First-principles data

[GGA-PBEsol] GaAl6N7 (R3m): calculated electronic band gap = 2.75 eV
[optB88-vdW] HfTiGe2 (Pmma): calculated electronic band gap = 0.00 eV
[HSE06@PBE] Mg2GeO4 (Fd-3m), -1% biaxial strain in the (110) plane: calculated electronic band gap = 5.18 eV; vs measured: Mg2GeO4 (spinel, Fd-3m): optical gap = 5.1 eV (film, spectroscopic ellipsometry)
[HSE06@PBE] GeSi5 (Pmma), -2.4% uniaxial strain along [010] (remark: doubtful: the k-points may have missed a band edge, or a crossing of bands): calculated electronic band gap = 0.92 eV
[r²SCAN] WS2 (P6_3/mmc), +2.4% equibiaxial strain in (0001): calculated electronic band gap = 0.80 eV; vs measured: unstrained WS2 (P63/mmc): band gap = 1.4 eV (bulk, indirect)
[HSE] cubic perovskite KMnF3 (Pm-3m): calculated electronic band gap = 5.11 eV
[BLYP] Pb2ZrTiO6 (R3m): calculated electronic band gap = 2.78 eV
[GGA-PBEsol] RbSn2PCl6 (P4/mmm), -2.4% biaxial strain in the (100) plane: calculated electronic band gap = 0.00 eV
[HSE] cubic diamond (C), ε_biax = +1% in the (001) plane, all other strains zero: calculated electronic band gap = 5.04 eV; vs measured: unstrained C (diamond II, Fd-3m): band gap = 5.47 eV
[GGA-PBE] MoB (I4_1/amd), ε_biax = -2.4% in the (001) plane, all other strains zero: calculated electronic band gap = 0.00 eV; vs measured: unstrained MoB (α, I41/amd): band gap = 0 eV (metallic, no gap)
[GGA-PBEsol] TaTiS3Te (P3m1): calculated electronic band gap = 0.00 eV
[LDA] alpha-PbO2-type TiO2, -0.5% uniaxial deformation along [001]: calculated electronic band gap = 2.62 eV; vs measured: TiO2 (Pbcn): band gap = 3.18 eV (powder, nanostructure, valence-loss EELS and UV-VIS diffuse reflectance)